Simulation summary

r2SCAN predicts that orthorhombic NiGe (sheared by +1.2% between the [100] and [001] axes) has a calculated E_gap of 0.0 eV.
In experiments on GaTe0.5Se0.5 (alloy, monoclinic, C2/m), the band gap is 1.8 eV (nanostructure, photoluminescence). GW (G0W0 from r2SCAN) gives Ga2TeSe [#186] a calculated E_gap of 1.5 eV.
HSE06 predicts that UCdO4 [#166] (+4.5% (0001) biaxial strain, out-of-plane dimension fixed) has a calculated E_gap of 3.4 eV.
DD-RSH-CAM predicts that LiGaCl4 [#82] (at 0.5 GPa) has a calculated E_gap of 8.7 eV.
HSE06 gives Rh6PdCu [#12] (-0.75% (001) biaxial strain) a calculated E_gap of 0.0 eV.
HSE06 gives La3Mg4Lu [#123] (+2.25% (001) biaxial strain) a calculated E_gap of 0.0 eV.
MS0 gives Sb4MnSe8 [#166] (+1.6% (0001) biaxial strain) a calculated E_gap of 0.0 eV.
OFR2 gives CaCu4SbAs [#65] a calculated E_gap of 0.0 eV.
HSE06 predicts that Ba2Cu4Sn2SeS5Te2 [P1] has a calculated E_gap of 1.5 eV.
HSEsol gives HfTaNb2Ni4Si8 [#107] ((110)-layered antiferromagnetic order) a calculated E_gap of 0.0 eV.
HSE06 gives Ti3SnO8 [#3] a calculated E_gap of 4.0 eV.
rVV10 predicts that NiPtSi2 [#26] has a calculated E_gap of 0.0 eV.
r2SCAN predicts that RuRh4Ni [#38] has a calculated E_gap of 0.0 eV.
CAM-B3LYP gives Rb2CdGeTe4 [#121] a calculated E_gap of 4.0 eV.
HSE06 predicts that Zr2TiPd2Ni2As4 [#6] (+3% (001) biaxial strain) has a calculated E_gap of 0.0 eV.
HSE06 predicts that MgZn7S7Se [P3m1] (on the lattice of CdZn7S7Se) has a calculated E_gap of 2.9 eV.
HSE06 gives AcLaTl2Te3Se [#12] (ordering with Cm symmetry, 42% of pairs unlike) a calculated E_gap of 1.8 eV.
In the lab, unstrained Al2O3 (θ, C2/m) shows a band gap of 7.4 eV. WC gives theta-Al2O3 [#12] (under uniaxial strain of +2.4% in the [100] direction) a calculated E_gap of 4.6 eV.
As measured, unstrained Ru (P63/mmc) has a band gap of 0 eV (a metal, no gap). PBEsol gives hcp Ru [P63/mmc] (+0.8% biaxial strain in the (0001) plane) a calculated E_gap of 0.0 eV.
DD-r2SCANH predicts that AlHfTaO6 [#102] has a calculated E_gap of 5.2 eV.
r2SCAN gives La3PtPd8 [#166] a calculated E_gap of 0.0 eV.
PBEsol+D3(BJ) predicts that C20H14N2O8 [#2] (at 2 GPa) has a calculated E_gap of 1.1 eV.
BLYP predicts that AgPt2CoAl4 [Cmmm] has a calculated E_gap of 0.0 eV.
HSE06+D3 gives C6H8N10O10 [#2] (+0.5% (001) biaxial strain) a calculated E_gap of 3.6 eV.
B3LYP gives Ti4Ru6Bi2SbAs [#8] (-3% (001) biaxial strain) (remark: doubtful) a calculated E_gap of 0.9 eV.
PBEsol gives W2Ru5Ni [Amm2] a calculated E_gap of 0.0 eV.
PBEsol+SOC predicts that CrFe5Cu2 [#139] (remark: doubtful) has a calculated E_gap of 0.0 eV.
PBEsol predicts that Sn4GeTe5 [#139] (under uniaxial strain of -1.5% in the [001] direction) has a calculated E_gap of 0.0 eV.
r2SCAN gives CaAuLi3 [#107] a calculated E_gap of 0.0 eV.
HSE06 gives Cd3SnSi2O8 [C2/m] (on the lattice of Mg3SnSi2O8) a calculated E_gap of 2.7 eV.
Experiment gives RuSe2 (Pa-3) an optical gap of 1.0 eV (298 K). r2SCAN gives cubic RuSe2 a calculated E_gap of 0.5 eV.
HSEsol gives infinite-layer NdNiO2 (remark: doubtful) a calculated E_gap of 0.0 eV.